DFT results

When Al2In2PAsSb2 (space group Cm, #8) (-1% axial strain in the [100] direction) is calculated with GGA-PBEsol (remark: without LO-TO splitting), the highest Γ-point phonon frequency is 353 cm⁻¹.

We ran MACE-MPA-0 (machine-learned potential) on Li2Ba2PAs (space group P-6m2, #187) (remark: without LO-TO splitting) and found that its highest Γ-point phonon frequency is 304 cm⁻¹.

We ran SevenNet-0 (machine-learned potential) on Rb3YCl6 (space group R-3, #148) (cell parameters taken from Rb3LaCl6) and found that its lowest zone-centre optic mode frequency (negative when imaginary) is 34.43 cm⁻¹.

We ran SevenNet-l3i5 (machine-learned potential) on Nb2Au (space group P-1, #2) (remark: doubtful: it relaxed to a cell whose proportions differ from the given one's by over 8%) and found that its highest Gamma-point phonon wavenumber of the calculated cell is 209.0 cm⁻¹.

When ScAlN2 (space group P3m1) (at 10 GPa) is calculated with r²SCAN, the relative change in volume ΔV/V_0 is -9.648 %.

When BaCu2Sb2 (space group P4/nmm) is calculated with GGA-PBEsol (remark: without LO-TO splitting), the highest Γ-point phonon frequency is 179 cm⁻¹.

We ran GGA-PBEsol on YGaO2Te (space group P4mm, #99) and found that its electronic density of states near the Fermi level (within about 0.2 eV) is 0.145 states/eV per atom.

When EuMn2Bi2 (space group P-3m1, #164) is calculated with HSE (remark: not the ground state), the C13 is 21.88 GPa, the C33 is 62.56 GPa, the C44 is 23.65 GPa, the maximum site-projected spin moment is 7.071 Bohr magnetons, the Poisson's ratio (Hill) is 0.253 and the longitudinal wave velocity of the polycrystalline aggregate is 3.069 km s⁻¹.

When NbRuSi (space group P-6m2, #187) (+3% (10-10) biaxial strain) is calculated with GW (G0W0@PBEsol), the electronic density of states near the Fermi level (within about 0.2 eV) is 0.551 states/eV per atom and the average electron speed at the Fermi level is 5.083 10⁵ m/s.

We ran GGA-PBEsol on Cs2Mg2PBi (space group P4mm, #99) and found that its bulk modulus is 19 GPa.

We ran HISS on Pb5SeTe4 (space group R3m) and found that its average volume per atom is 44.0 A^3/atom.

When Au2PdSn (space group R3m, #160) (cell parameters taken from Au2CuSn) is calculated with r²SCAN, the avg. NN distance r_NN is 2.661 Å and the Pd-site bond length averaged over the 7 nearest neighbours is 2.673 Å.

We ran r²SCAN on GaAl3P3As (space group Pm, #6) and found that its VRH shear modulus G is 51.21 GPa, its E_Hill is 128.2 GPa, its Poisson's ratio (Hill) is 0.252, its H_V (empirical estimate) is 7.733 GPa and its longitudinal wave velocity of the polycrystalline aggregate is 7.007 km s⁻¹.

When TaAu (space group Cmme, #67) (under 20 GPa pressure) is calculated with r²SCAN+SOC, the average volume per atom is 16.1 A^3/atom.

We ran r²SCAN+SOC on Mo5PtAl2 (space group P-4m2, #115) (cell parameters taken from Mo5CuAl2) and found that its electronic density of states near the Fermi level (within about 0.2 eV) is 0.692 states/eV per atom.

When Al2TeSe4 (space group I4/m, #87) (under 1 GPa pressure) is calculated with r²SCAN, the lattice constant a is 7.538 Å, the lattice constant c is 6.335 Å, the density is 4.589 g cm⁻³, the avg. NN distance r_NN is 2.467 Å, the minimum distance from Te to its nearest neighbors is 2.830 Å and the longest Te bond length in the first coordination shell is 2.830 Å.

When CdHg2Zn2Se5 (space group I-4m2, #119) ((001)-plane biaxial strain: +2%, cell clamped out of plane) is calculated with vdW-DF-cx (remark: doubtful: the gap is so narrow that the bands may be crossed or inverted), the calculated E_gap is 0.13 eV.

We ran OFR2 on TiTe (titanium monotelluride) (space group Pnma, #62) and found that its electronic density of states near the Fermi level (within about 0.4 eV) is 0.718 states/eV per atom.

We ran PBEsol+DMFT on TiVGe (space group I4/mmm, #139) (-0.5% axial strain in the [100] direction) and found that its calculated E_gap is 0.00 eV.

When TiAgZnAl (space group F-43m, #216) is calculated with GGA-PBEsol, the lowest zone-centre optic mode frequency (negative when imaginary) is 125.3 cm⁻¹, the electron-phonon coupling constant λ is 0.471 and the electronic mean free path ℓ at room temperature is 3.607 nm.

We ran B1WC on Bi2O2Se (bismuth oxyselenide) (space group I4/mmm, #139) (-3% (110) biaxial strain) and found that its average volume per atom is 17.2 A^3/atom. Experimentally, unstrained Bi2O2Se (I4/mmm) has a volume of 18.49 Å³/atom (diffraction).

We ran DFT-LDA on Mg4SSe2Te (space group P-4m2, #115) and found that its electron effective mass is 0.20 mₑ.

When BaZn2AgSi (space group I4mm, #107) is calculated with r²SCAN+SOC, the average volume per atom is 21.7 A^3/atom.

We ran HSE on Zn2Cd2SSe2Te (space group Cm) and found that its ΔH_mix relative to Zn4SSe2Te (Cm) and Cd4SSe2Te (Cm) is 15.55 meV/atom.

When Ti6Mo2Cu3Ni (space group I4mm, #107) is calculated with PET-OMat-S (machine-learned potential), the average volume per atom is 14.9 A^3/atom.

We ran r²SCAN+rVV10 on La2Zr2O7 (lanthanum zirconate) (space group C2/m, #12) (cell parameters taken from Y2Zr2O7) and found that its calculated E_gap is 4.22 eV.

We ran HSE on Pb2SnS3 (space group Immm, #71) ((010)-plane biaxial strain: +1.5%, cell clamped out of plane) and found that its avg. NN distance r_NN is 2.961 Å, its minimum distance from Pb to its nearest neighbors is 2.962 Å and its longest Pb bond length in the first coordination shell is 3.045 Å.

We ran GGA-PBEsol on K3H2F (space group Immm, #71) (remark: without LO-TO splitting) and found that its highest Γ-point phonon frequency is 689 cm⁻¹.

We ran PET-OMAD-S (machine-learned potential) on V2NAs (space group P6_3/mmc, #194) and found that its average volume per atom is 11.4 A^3/atom.

When Al2Te5 (space group Cmc2_1, #36) (+1% (001) biaxial strain) is calculated with HSE06+D3, the calculated minimum direct band gap is 1.803 eV, the strain-induced change in total energy is 0.935 meV/atom and the mean in-plane normal stress in the tension-positive convention is 0.473 GPa.

We ran PET-OMAD-S (machine-learned potential) on SrAl2C2 (space group P-3m1, #164) and found that its VRH shear modulus G is 96.16 GPa, its E_Hill is 225.4 GPa, its C11 is 244.2 GPa, its C12 is 51.19 GPa, its C13 is 50.89 GPa and its C33 is 236.4 GPa.

When PrCrO3 (praseodymium chromite) (space group R-3c, #167) is calculated with PET-OMat-S (machine-learned potential), the average volume per atom is 12.1 A^3/atom. When PrCrO3 (Pm-3m) is measured, the volume is 11.77 Å³/atom (diffraction).